Formula; Symmetry; System; Functional; Remark; Volume [Å³ per atom]; observed
tetragonal Rb₂Sr₂AsSb; P4mm; -; PET-MAD-S 1.6 (machine-learned potential); -; 42.5; -
cubic PbS₂ (lead(IV) sulfide); Fd3̄m; -; MACE-MPA-0 (machine-learned potential); -; 26.7; -
rhombohedral GaGeSb₂; R3̄m; -; LAK; -; 25.6; -
tetragonal MgTlP; P4/nmm; -; PBEsol; -; 22.8; -
trigonal Mg₂ZnAs₂; P3m1; -; PBEsol; -; 19.8; -
orthorhombic Mg₂Hg₂SSeTe₂; Cmm2; -; PBEsol; -; 29.5; -
Heusler Fe₂GaV; -; -0.75% equibiaxial strain in (001); r2SCAN+SOC; -; 11.2; -
orthorhombic Ba₂GaSi₃; Pmm2; -; HSE06; -; 25.7; -
orthorhombic YRuCu; Imma; -; PBEsol; -; 16.5; -
tetragonal Ba₂BeN₂; I4/mmm; ε_[100] = +0.75%, uniaxial; r2SCAN; -; 20.5; -
tetragonal WRu₂Ni; P4/mmm; ε_[001] = -2%, uniaxial; r2SCAN-L; -; 13.5; -
MgAlPSe; R3m; -; PBEsol; -; 23.0; -
Li2InAlSe4; I-4; -; LDA; -; 23.5; -
CsHgBiF6; P3; -; SevenNet-l3i5 (machine-learned potential); -; 16.5; -
Mo2AsP; Pmc21; -; mBEEF; -; 15.0; -
Hg4OTe3; P3m1; -; PBEsol; -; 30.0; -
TbMn2Si2; I4/mmm; -; r2SCAN; "not the ground state; doubtful: the cell isn't fully relaxed"; 15.7; -
rhombohedral lanthanum gallate; -; pressure: 15 GPa; PBEsol; -; 10.9; LaGaO3 (R-3c) at ambient pressure: volume = 11.91 Å³/atom (diffraction)
tetragonal HfPt₂B₂; I4/mmm; -; HSE06; -; 12.5; -
MnNi7; Fm-3m; -0.75% biaxial strain in the (001) plane; MACE-MPA-0 (machine-learned potential); -; 11.1; -
zinc-blende InP; F-43m; -1.5% biaxial strain in the (110) plane; PET-MAD-S 1.6 (machine-learned potential); -; 25.2; unstrained InP (F-43m): volume = 25.27 Å³/atom (diffraction)
tetragonal Sc₂Ag₃; I4/mmm; -; PET-MAD-S 1.6 (machine-learned potential); -; 19.2; -
Ba2TiNbO6; Fm-3m; -; r2SCAN+D3(BJ)-ATM; -; 13.2; -
WCoPt; Imm2; +2% uniaxial strain along [010]; LDA; -; 13.3; -
Zr2TiGeO8; Imm2; -; PBEsol; -; 11.3; -
trigonal SrMg₂As₂; P3̄m1; -; PBEsol+D3; -; 24.3; -
monoclinic Nb₃VO₁₀; Pm; -; r2SCAN+D3(BJ); -; 12.2; -
A-type lanthanum oxide; -; -; HISS; -; 16.3; La2O3 (Ia-3): volume = 18.62 Å³/atom (diffraction)
tetragonal ZrTiAl₂; P4/mmm; -; HSE06; -; 17.7; -
rhombohedral Ba₂AgCu₂; R3̄m; -; SOGGA; -; 31.7; -
monoclinic Gd₃KNa₂S₆; C2/m; -; HSE06; -; 24.6; -
tetragonal La₅YIn₂N₂; I4/mmm; -; HISS; -; 26.3; -